First-principles data

## TaSi2 (space group I4/mmm)
DFT (r2SCAN) results
net spin moment: 0.0 Bohr magnetons per atom

## Rb2HgO2 (space group I4/mmm)
DFT (PBE) results
net spin moment: 0.0 Bohr magnetons per atom

## Li2AuBi (space group F-43m)
DFT (r2SCAN) results
net spin moment: 0.0 Bohr magnetons per atom

## NbVBr6 (space group C2)
r²SCAN+U+rVV10 results
crystallographic density Dx: 4.60 g cm⁻³
formation energy ΔEcp relative to the most competing phases: 31 meV/atom

## Ni2Hf2Ta3O13 (space group Pm)
DFT (PBE) results
calculated energy band gap: 0.0 eV

## Ti9S10 (space group P-6m2)
DFT (PBE) results
ΔHf: -1.4 eV atom⁻¹

## CsGaI4 (space group F-43m)
r²SCAN+rVV10 results
average volume per atom: 63 Å^3/atom

## Ba2SbI (space group Fm-3m)
DFT (r2SCAN) results
net spin moment: 0.0 Bohr magnetons per atom

## NaBi3O4I2 (space group Cmcm)
DFT (PBE) results
ΔHf: -1.2 eV atom⁻¹

## KOs2O6 (space group P-31m)
DFT (LDA) results
average volume per atom: 14 Å^3/atom
experimental value: KOs2O6 (Fd-3m): volume 14.25 Å³/atom (diffraction)

## LuPO4 (space group P4/nbm)
DFT (r2SCAN) results
crystallographic density Dx: 7.17 g cm⁻³
formation energy ΔEcp relative to the most competing phases: 154 meV/atom
cohesive energy (E_coh): 6.29 eV atom⁻¹
experimental value: LuPO4 (I41/amd): density 6.5 g/cm³ (single crystal, Ce-activated)

## InTaCl6 (space group C2/c)
G₀W₀@r²SCAN results
offset of the lowest direct bandgap above the fundamental bandgap in one-shot GW before excitonic corrections: 0.08 eV

## KRuO3 (space group Fd-3m)
DFT (r2SCAN) results
degree of spin polarisation of a current flowing in the best direction: 0.0 %
maximum altermagnetic splitting ΔE_max: 0.00 eV
average altermagnetic spin splitting: 0.000 eV
E(lowest non-altermagnetic order) − E(lowest altermagnetic order): -8.7 meV per magnetic atom

## W2MoO2Br11 (space group P1)
r²SCAN+rVV10 results
largest site-resolved magnetic moment: 2.06 μB
magnetisation μ0M: 0.00 T
energy advantage of parallel spin alignment over the best alternative arrangement: -197 meV per magnetic atom

## δ-AgV2O5
DFT (r2SCAN) results
net spin moment: 0.1 Bohr magnetons per atom

## CuMn(BO3)2 (space group P-1)
DFT (r2SCAN) results
average volume per atom: 9 Å^3/atom

## RbSbB2O6 (space group Cc)
DFT (PBE) results
crystallographic density Dx: 4.02 g cm⁻³
cohesive energy (E_coh): 5.48 eV atom⁻¹

## Ba2Ca3Sb3 (space group P63/mcm)
DFT (PBE) results
average volume per atom: 37 Å^3/atom

## SrMn2H6 (space group I41md)
DFT (r2SCAN) results
ΔHf: -0.3 eV atom⁻¹

## CsHg4Cl5 (space group C2/m)
r²SCAN+rVV10 results
crystallographic density Dx: 6.49 g cm⁻³
formation energy ΔEcp relative to the most competing phases: 19 meV/atom
cohesive energy (E_coh): 2.07 eV atom⁻¹

## KPt2Si2 (space group I4/mmm)
DFT (r2SCAN) results
average volume per atom: 19 Å^3/atom

## CuTaW2S6 (space group P63/mcm)
DFT (PBE) results
average volume per atom: 17 Å^3/atom

## Mn2AlOsO6 (space group R3)
hybrid DFT (HSE06) results
HSE06 band gap: 1.87 eV

## Ti2Mn2AlC3 (space group P63/mmc), double counting: fixed, kelvin: 600
PBEsol+DMFT at 600 K with a fixed double counting, paramagnetic results
PM-state E_gap (DMFT): 0.0 eV
mass renormalisation factor within DMFT: 2.8
DMFT Sommerfeld coefficient Cel/T per formula unit: 46.0 mJ/(mol K²)
largest screened local moment along one axis from paramagnetic DMFT: 1.3 μB
largest equal-time local moment along one axis in DMFT: 2.27 μB